DFT results

orthorhombic BaCdS2 [Pnma]
functional: DFT-r2SCAN
heat of formation: -1.6 eV atom⁻¹

tetragonal MnCo2Al4 [I4/mmm]
functional: DFT-r2SCAN
heat of formation: -0.4 eV atom⁻¹

orthorhombic Ti2Sn3 [Cmce]
functional: DFT-r2SCAN
heat of formation: -0.3 eV atom⁻¹

monoclinic Ba2Si3O8 [P21/c]
functional: r²SCAN+rVV10
heat of formation: -3.2 eV atom⁻¹
experiment: formation enthalpy = -4194 kJ/mol (298 K, calorimetry)

MnCr(PO4)2 [P21/m]
functional: r²SCAN+U
heat of formation: -2.4 eV atom⁻¹

orthorhombic GaGeBr [Cmcm]
functional: DFT-r2SCAN
heat of formation: -0.5 eV atom⁻¹

hexagonal NaBeAs [P63/mmc]
functional: DFT-r2SCAN
heat of formation: -0.5 eV atom⁻¹

wurtzite-stannite Cu2CdGeS4 [Pmn21]
functional: DFT-r2SCAN
heat of formation: -0.5 eV atom⁻¹

monoclinic AgRhTe4 [P21/c]
functional: DFT-r2SCAN
heat of formation: -0.3 eV atom⁻¹

RbPSe3 [P3121]
functional: r²SCAN+rVV10
heat of formation: -0.6 eV atom⁻¹

orthorhombic Cd3I2 [Fddd]
functional: r²SCAN+D4
heat of formation: -0.3 eV atom⁻¹

rhombohedral Y2Zr2N3 [R-3m]
functional: DFT-r2SCAN
heat of formation: -1.6 eV atom⁻¹

rhombohedral La2Pd6Sb [R-3m]
functional: DFT-r2SCAN
heat of formation: -0.8 eV atom⁻¹

orthorhombic Y2TiN3 [Immm]
functional: DFT-r2SCAN
heat of formation: -1.8 eV atom⁻¹

trigonal YCuSeS [P3m1]
functional: DFT-HSE06
heat of formation: -1.5 eV atom⁻¹

trigonal CaCu2S2 [P-3m1]
functional: DFT-r2SCAN
heat of formation: -1.1 eV atom⁻¹

tetragonal Ag4O3 [I41/amd]
functional: DFT-HSE06
heat of formation: 0.1 eV atom⁻¹

rhombohedral Sn4As3 [R-3m]
functional: DFT-PBEsol
heat of formation: -0.1 eV atom⁻¹

orthorhombic Cs2TeS2 [Cmc21]
functional: r²SCAN+rVV10
heat of formation: -1.0 eV atom⁻¹

orthorhombic LaOS [Cmce]
functional: DFT-r2SCAN
heat of formation: -2.9 eV atom⁻¹

rhombohedral BaSr2(PO4)2 [R3m]
functional: DFT-r2SCAN
heat of formation: -3.1 eV atom⁻¹

trigonal LiScSeS [P3m1]
functional: DFT-r2SCAN
heat of formation: -1.9 eV atom⁻¹

β-SiC
functional: DFT-r2SCAN
heat of formation: -0.3 eV atom⁻¹
experiment: formation enthalpy = -65.3 kJ/mol (β, cubic, 298 K)

cubic MgCd7O8 [Fm-3m]
functional: DFT-HSE06
heat of formation: -1.2 eV atom⁻¹

monoclinic LiAsO3 [C2/c]
functional: DFT-HSE06
heat of formation: -1.6 eV atom⁻¹

rhombohedral Ge3As2Te6 [R-3m]
functional: r²SCAN+D4
heat of formation: 0.0 eV atom⁻¹

TaNb4Sb2 [I4/mmm]
functional: r²SCAN+rVV10
heat of formation: -0.1 eV atom⁻¹

monoclinic Hf2ZrN4 [C2/m]
functional: DFT-r2SCAN
heat of formation: -1.8 eV atom⁻¹

tetragonal Ag2TeI4 [I4/m]
functional: r²SCAN+rVV10
heat of formation: -0.2 eV atom⁻¹

trigonal CoAs2O6 [P-31m]
functional: DFT-r2SCAN
heat of formation: -1.3 eV atom⁻¹

rhombohedral MgCrF6 [R-3]
functional: r²SCAN+U
heat of formation: -3.1 eV atom⁻¹

monoclinic Hf3SnO8 [P2]
functional: r²SCANh
heat of formation: -3.3 eV atom⁻¹